First-principles data

zirconium niobium nickel phosphide (ZrNbNiP) (space group P2$_1$/m, No. 11) | DFT-r2SCAN | 3p orbital population per P atom (occupied states): 3.7 | centroid of the occupied P 3p PDOS (E$_F$ = 0): -4.60 eV
Zr8Co3Au (space group C222) | DFT-r2SCAN | saturation magnetization: 0.051 T | Fermi-level spin polarization: -6 %
yttrium aluminum germanide (Y$_2$Al$_3$Ge$_2$) (space group C2/m, No. 12) | DFT-r2SCAN | 4p orbital population per Ge atom (occupied states): 2.9 | centroid of the occupied Ge 4p PDOS (E$_F$ = 0): -3.39 eV
Zr-Ru-Al compound ZrRuAl$_2$ (space group P4/mmm, No. 123) | DFT-r2SCAN | interband ε$_2$ at 3 eV: 13 | interband ε$_2$ at 5 eV: 6.5
calcium yttrium nickel carbide (CaYNi$_8$C$_2$) (space group P6/mmm, No. 191) | DFT-r2SCAN | V$_{zz}$ at the C nucleus: -0.06 ×10²¹ V/m² | C quadrupolar asymmetry parameter η$_Q$: 0.00
YAg4Al2 (space group I4/mmm) | DFT-r2SCAN | mean atomic volume: 18.3 A^3/atom
Fe3O2F4 (space group C2/m) | DFT-HSE06 | calculated energy band gap: 1.37 eV
In-Sn-Bi compound In$_4$Sn$_2$Bi$_5$ (space group C2/m, No. 12) | r2SCAN+rVV10 | mean atomic volume: 31.0 A^3/atom
cubic B$_7$BrCr$_3$O$_{13}$ boracite | r2SCAN+U | mean atomic volume: 9.3 A^3/atom [measured: volume 9.30 Å³/atom (diffraction)]
CaThSi2O7 (space group C2) | DFT-r2SCAN | 6d orbital population per Th atom (occupied states): 1.3 | occupied Th 6d band center relative to the valence band maximum: -2.88 eV | 5f orbital population per Th atom (occupied states): 0.6 | occupied Th 5f band center relative to the valence band maximum: -1.60 eV | 3p orbital population per Si atom (occupied states): 0.9 | occupied Si 3p band center relative to the valence band maximum: -3.66 eV
CaGeIrO$_6$ (space group P$\bar{3}$1c, No. 163) | DFT-r2SCAN | average on-site plus induced spin moment μ$_s$ per Ir: 2.76 μ_B
YPd4Sn (space group Pbam) | DFT-r2SCAN | interband ε$_2$ at 3 eV: 11 | interband ε$_2$ at 5 eV: 6.1
potassium cerium vanadium sulfide (K$_3$Ce$_2$VS$_6$) (space group C2/m, No. 12) | r2SCAN+rVV10 | saturation magnetization: 0.15 T | Fermi-level spin polarization: 100 %
Nb-Rh-Ir compound Nb$_5$Rh$_4$Ir (space group P4/mmm, No. 123) | DFT-r2SCAN | mean Bader atomic volume of niobium: 13.4 Å^3 | mean Bader atomic volume of rhodium: 17.7 Å^3 | mean Bader atomic volume of iridium: 18.9 Å^3
NiIn2Se4 (space group P1) | r2SCAN+rVV10 | second-order elastic constant C$_{11}$: 50.1 GPa | second-order elastic constant C$_{12}$: 34.9 GPa | second-order elastic constant C$_{13}$: 30.3 GPa | second-order elastic constant C$_{22}$: 52.3 GPa | second-order elastic constant C$_{23}$: 29.6 GPa | second-order elastic constant C$_{33}$: 54.0 GPa
C$_{21}$H$_{34}$O$_4$SSi (space group P1, No. 1) | r2SCAN + SOC | spin splitting of the valence band: 2 meV | spin splitting of the conduction band: 1 meV
Hf5Se4 (space group I4/m) | DFT-r2SCAN | density of states at the Fermi level with spin-orbit coupling: 0.38 per eV per atom
Sr2Zn3InSn4 (space group P-4m2) | DFT-r2SCAN | size of the In NMR quadrupolar coupling C$_Q$: 130 MHz | max. NQR freq. (In): 21.7 MHz
Ba-Ca-Sn compound BaCaSn$_2$ (space group Cmcm, No. 63) | DFT-r2SCAN | second-order elastic constant C$_{11}$: 75.3 GPa | second-order elastic constant C$_{12}$: 20.7 GPa | second-order elastic constant C$_{13}$: 25.3 GPa | second-order elastic constant C$_{22}$: 46.1 GPa | second-order elastic constant C$_{23}$: 15.7 GPa | second-order elastic constant C$_{33}$: 82.3 GPa
Mg3InGa2 (space group P4/mmm) | DFT-r2SCAN | interband ε$_2$ at 0.5 eV: 25 | interband ε$_2$ at 0.75 eV: 22 | interband ε$_2$ at 1 eV: 33 | interband ε$_2$ at 1.25 eV: 17 | interband ε$_2$ at 1.5 eV: 11 | interband ε$_2$ at 2 eV: 22
scandium cobalt antimonide (ScCo$_2$Sb) (space group Fm$\bar{3}$m, No. 225) | DFT-r2SCAN | 5p orbital population per Sb atom (occupied states): 3.8 | centroid of the occupied Sb 5p PDOS (E$_F$ = 0): -4.75 eV
barium protactinium vanadium oxide (Ba$_2$PaVO$_6$) (space group Fm$\bar{3}$m, No. 225) | DFT-r2SCAN | V$_{zz}$ at the Ba nucleus: 1.21 ×10²¹ V/m² | Ba quadrupolar asymmetry parameter η$_Q$: 0.00 | size of the Ba NMR quadrupolar coupling C$_Q$: 6.91 MHz | max. NQR freq. (Ba): 3.45 MHz | V$_{zz}$ at the V nucleus: -7.41 ×10²¹ V/m² | V quadrupolar asymmetry parameter η$_Q$: 0.00
Fr2NaAlAs2 (space group Ibam) | r2SCAN+rVV10 | mean atomic volume: 31.7 A^3/atom
Ba-Mg-Pt-In compound Ba$_2$MgPt$_2$In$_3$ (space group Cm, No. 8) | DFT-r2SCAN | mean Bader atomic volume of barium: 28.3 Å^3 | mean Bader atomic volume of magnesium: 10.4 Å^3 | mean Bader atomic volume of platinum: 31.9 Å^3 | mean Bader atomic volume of indium: 27.8 Å^3